First-principles data

We ran PET-MAD-S 1.6 (machine-learned potential) on cubic Mg$_6$SnSiNF (F$\bar{4}$3m, No. 216) and found that its average volume per atom is 16 Å3/atom.

When HfPtGe (Pnma) is calculated with HSE06, the average volume per atom is 17 Å3/atom.

We ran PET-OMat-S (machine-learned potential) on trigonal Co$_6$PtGe$_4$ (P3m1, No. 156) ((0001) in-plane biaxial strain of -1.5%) and found that its average volume per atom is 13 Å3/atom.

When tetragonal Fe$_4$MnRuPt$_4$Ni$_2$ (P4mm, No. 99) is calculated with r2SCAN, the average volume per atom is 13 Å3/atom.

Experimentally, unstrained C10H10O2S2 (C2/c) has a volume of 10.54 Å³/atom (153 K, diffraction). We ran r2SCAN+rVV10 on monoclinic C$_{10}$H$_{10}$O$_2$S$_2$ (C2/c, No. 15) ((010) in-plane biaxial strain of -1.5%) and found that its average volume per atom is 10 Å3/atom.

We ran rev-vdW-DF2 on ZrTeSe4 (C2/m) (+3% biaxial strain in the (100) plane) and found that its average volume per atom is 27 Å3/atom.

When tetragonal Rh$_5$Co (P4/mmm, No. 123) (uniaxial strain ε = -1% along [001]) is calculated with PBEsol, the average volume per atom is 13 Å3/atom.

As measured, MnNi3 (Pm-3m) has a volume of 11.60 Å³/atom (diffraction). When tetragonal MnNi$_3$ (I4/mmm, No. 139) is calculated with PBEsol, the average volume per atom is 11 Å3/atom.

We ran MACE-MPA-0 (machine-learned potential) on Mn5Ir4 (I4/mmm) (at 6 GPa) (remark: not the ground state) and found that its average volume per atom is 12 Å3/atom.

We ran GFN1-xTB (tight binding) on Ag8Cd (I4/mmm) and found that its average volume per atom is 19 Å3/atom.

We ran optPBE-vdW on NpAl3 (Pm-3m) and found that its average volume per atom is 19 Å3/atom.

When rhombohedral TaTiNbW$_4$Cr (R$\bar{3}$m, No. 166) (0% unlike-species pairs, R$\bar{3}$m ordering) is calculated with MACE-MPA-0 (machine-learned potential), the average volume per atom is 16 Å3/atom.

We ran SevenNet-0 (machine-learned potential) on orthorhombic CdSnP$_2$ (Amm2, No. 38) and found that its average volume per atom is 26 Å3/atom.

When monoclinic Rb$_4$ZnCdPbSn (Cm, No. 8) is calculated with HSE06, the average volume per atom is 42 Å3/atom.

We ran rev-vdW-DF2 on monoclinic ScSb$_3$Se$_4$Te$_2$ (Cm, No. 8) (uniaxial strain ε = -1% along [010]) and found that its average volume per atom is 28 Å3/atom.

We ran r2SCAN on AuCu3-type PuAl$_3$ and found that its average volume per atom is 19 Å3/atom.

In experiments on C6H10N2O4 (Ibam) at ambient pressure, the volume is 8.17 Å³/atom (293 K, diffraction). We ran MACE-MPA-0+D3(BJ) (machine-learned potential) on orthorhombic C$_6$H$_{10}$N$_2$O$_4$ (Ibam, No. 72) (pressurized to 6 GPa) and found that its average volume per atom is 7 Å3/atom.

When TaPd (Pm-3m) is calculated with HSE06, the average volume per atom is 17 Å3/atom.

We ran PET-OMat-S (machine-learned potential) on rhombohedral Sc$_4$RuPd$_2$Zn (R$\bar{3}$m, No. 166) and found that its average volume per atom is 18 Å3/atom.

Experiment gives unstrained Mg2V2O7 (P21/c) a volume of 11.74 Å³/atom (diffraction). When α-Mg$_2$V$_2$O$_7$ (uniaxial strain ε = -3% along [010]) is calculated with PET-OMAD-S (machine-learned potential), the average volume per atom is 12 Å3/atom.

When Au5Ni2 (I4/mmm) (at 2 GPa) is calculated with PBEsol, the average volume per atom is 15 Å3/atom.

When tetragonal WCo$_2$Zn (P4/mmm, No. 123) ((001) in-plane biaxial strain of -1.6%) is calculated with rMS-RPBEl, the average volume per atom is 12 Å3/atom.

When NaInBi (P1) is calculated with PET-OMAD-S (machine-learned potential), the average volume per atom is 31 Å3/atom.

We ran SevenNet-l3i5 (machine-learned potential) on trigonal Ru$_3$RhCo$_6$ (P3m1, No. 156) (uniaxial strain ε = +4.5% along [1$\bar{1}$00]) and found that its average volume per atom is 13 Å3/atom.